DFT results

GGA-PBEsol predicts that tetragonal La<sub>2</sub>Mn<sub>2</sub>O<sub>3</sub>Te<sub>2</sub> [#139] (-2.4% biaxial strain in the (100) plane) has a lowest q = 0 optical phonon frequency ν<sub>opt</sub> (minus sign if imaginary) of 48.33 1/cm. PET-OMat-S (machine-learned potential) predicts that BaMgAuGa2 [Imm2] has a formation energy of -0.50 eV per atom. PBEsol+DMFT predicts that trigonal AgCl<sub>6</sub>MnSc [#149] has a calculated band gap of 2.73 eV. GGA-PBEsol gives monoclinic BiCrCuO<sub>6</sub>Sc [#8] a magnetic moment of 0.10 Bohr magnetons per atom. SevenNet-l3i5 (machine-learned potential) gives orthorhombic Al<sub>4</sub>Ga<sub>3</sub>InLa<sub>2</sub> [#38] (+1.6% uniaxial strain along [001], other dimensions held) a lowest q = 0 optical phonon frequency ν<sub>opt</sub> (minus sign if imaginary) of 39.73 1/cm. r²SCAN gives orthorhombic iron diselenide (at 8 GPa) a volume of 15.6 Å3/atom. Experiment gives FeSe2 (Pnnm) at ambient pressure a volume of 16.61 Å³/atom (diffraction). GFN1-xTB (tight binding) gives rhombohedral B<sub>3</sub>GaN<sub>3</sub>P [#160] an elastic stiffness c13 of 97.24 GPa, an elastic stiffness c33 of 541.5 GPa, an elastic stiffness c44 of 112.5 GPa, a Hill-averaged Poisson ratio of 0.242, a longitudinal sound speed in the polycrystalline material of 9.594 km s⁻¹ and a polycrystalline transverse sound velocity of 5.598 km s⁻¹. OFR2 predicts that L10 PdPt has a calculated band gap of 0.00 eV. GGA-PBEsol predicts that In8PAs3Sb4 [R3m] has a G<sub>Hill</sub> of 23.39 GPa, a Young's modulus E in the Hill approximation of 60.51 GPa, an elastic stiffness c11 of 84.46 GPa, an elastic stiffness c12 of 32.40 GPa, an elastic stiffness c13 of 28.43 GPa and an elastic stiffness c33 of 92.05 GPa. GGA-PBEsol predicts that rhombohedral KNb<sub>2</sub>O<sub>6</sub>Rb [#160] has a volume of 13.1 Å3/atom. r2SCAN0 predicts that trigonal MgSe<sub>2</sub>Te<sub>2</sub>Zn<sub>3</sub> [#156] (at 4 GPa) has a calculated band gap of 2.85 eV. PET-OMAD-S (machine-learned potential) gives orthorhombic B<sub>2</sub>HfMo [#38] a volume of 11.3 Å3/atom. PET-OMat-S (machine-learned potential) predicts that rhombohedral Ba<sub>2</sub>H<sub>3</sub>In<sub>3</sub>Sn<sub>3</sub>Sr [#146] has a G<sub>Hill</sub> of 23.13 GPa, a Young's modulus E in the Hill approximation of 56.69 GPa, a highest zone-center phonon frequency of the computed cell of 1062 1/cm, an excess enthalpy over a mechanical mixture of P3m1 BaInSnH and P3m1 SrInSnH of 0.256 meV atom⁻¹, a Hill-averaged Poisson ratio of 0.225 and a longitudinal sound speed in the polycrystalline material of 3.423 km s⁻¹. DD-RSH-CAM predicts that trigonal Al<sub>5</sub>BN<sub>6</sub> [#157] (+2% uniaxial strain along [0001]) has a calculated min. direct gap of 6.684 eV. GGA-PBEsol predicts that trigonal HgPbSe [#156] has an elastic stiffness c44 of 16.89 GPa, a Hill-averaged Poisson ratio of 0.288, a longitudinal sound speed in the polycrystalline material of 2.056 km s⁻¹, a polycrystalline transverse sound velocity of 1.121 km s⁻¹ and a Debye temperature (elastic) of 122.2 K. HSE06@PBE gives hexagonal CFKO<sub>3</sub>Sr [#187] (-1% biaxial strain in the (0001) plane) a calculated min. direct gap of 5.991 eV. Experimentally, unstrained CFKO3Sr (P-6m2) has an optical gap of 6.36 eV (single crystal, UV transmission cut-off wavelength). GGA-PBEsol gives YLuCo4Ge4 [Cmmm] a longitudinal sound speed in the polycrystalline material of 5.340 km s⁻¹, a polycrystalline transverse sound velocity of 2.978 km s⁻¹ and a Debye temperature (elastic) of 400.0 K. GGA-PBEsol predicts that tetragonal Ag<sub>2</sub>AuIn [#139] has a lowest q = 0 optical phonon frequency ν<sub>opt</sub> (minus sign if imaginary) of 73.70 1/cm, a phonon contribution to the basal-plane electrical resistivity at 300 K of 5.412 μΩ·cm, a phonon-induced electrical resistivity in the c direction at 300 K of 7.455 μΩ·cm, a λ<sub>ep</sub> of 0.340 and an electronic mean free path ℓ at 300 K of 16.92 nm. r2SCAN+D4 gives In3Al2AsSb4 [R3m] (-0.5% biaxial strain in the (0001) plane) a volume of 30.9 Å3/atom. GGA-PBEsol gives orthorhombic B<sub>4</sub>Co<sub>2</sub>LaRu<sub>2</sub>Y [#21] (-0.75% uniaxial strain along [100]) a calculated band gap of 0.00 eV. DD-r2SCANH gives orthorhombic AsO<sub>4</sub>P [#63] a calculated min. direct gap of 7.170 eV. MACE-MPA-0 (machine-learned potential) gives tetragonal AgAu<sub>2</sub>MnS<sub>4</sub> [#121] (remark: doubtful: the cell and its end members may not have kept one structure) an excess enthalpy over a mechanical mixture of I-42m MnAg<sub>3</sub>S<sub>4</sub> and I-42m MnAu<sub>3</sub>S<sub>4</sub> of -6.586 meV atom⁻¹. r²SCAN gives tetragonal CMnY<sub>2</sub>Zn [#123] a magnetic moment of 0.61 Bohr magnetons per atom. PET-OMat-S (machine-learned potential) predicts that cubic strontium aluminum niobate (Sr<sub>2</sub>AlNbO<sub>6</sub>) [#225] (+1.6% uniaxial strain along [110]) has a volume of 12.3 Å3/atom. MACE-MPA-0 (machine-learned potential) gives orthorhombic BaGe<sub>2</sub>NiRu [#22] a volume of 21.3 Å3/atom. GGA-PBEsol predicts that monoclinic Cu<sub>2</sub>O<sub>4</sub>PbZn [#12] has a calculated band gap of 0.00 eV. GGA-PBEsol gives monoclinic Ag<sub>3</sub>SbTe<sub>4</sub> [#12] a volume of 25.5 Å3/atom. r2SCAN+D3(BJ)-ATM gives rhombohedral B<sub>2</sub>In<sub>5</sub>PSb<sub>6</sub> [#160] a calculated band gap of 0.00 eV. HSEsol predicts that NaCdAs [F-43m] has a calculated band gap of 0.24 eV. GGA-PBEsol predicts that monoclinic AgSb [#11] has a density ρ of 8.851 g/cm^3, an average nearest-neighbor distance of 2.874 Å, a unit-cell parameter a of 4.785 Å, a unit-cell edge length b of 3.270 Å, a lattice parameter c of 5.687 Å and a conventional-cell β of 104.5 degrees. MACE-MPA-0 (machine-learned potential) gives tetragonal Al<sub>4</sub>CuNiRh<sub>6</sub> [#139] (remark: doubtful: the cell and its end members may not have kept one structure) an excess enthalpy over a mechanical mixture of P4/mmm Rh<sub>3</sub>CuAl<sub>2</sub> and P4/mmm Rh<sub>3</sub>NiAl<sub>2</sub> of 3.537 meV atom⁻¹. GGA-PBEsol predicts that rhombohedral cesium iodate (CsIO<sub>3</sub>) [#160] has a volume of 19.5 Å3/atom. In experiments on CsIO3 (R3m), the volume is 20.37 Å³/atom (296 K, diffraction).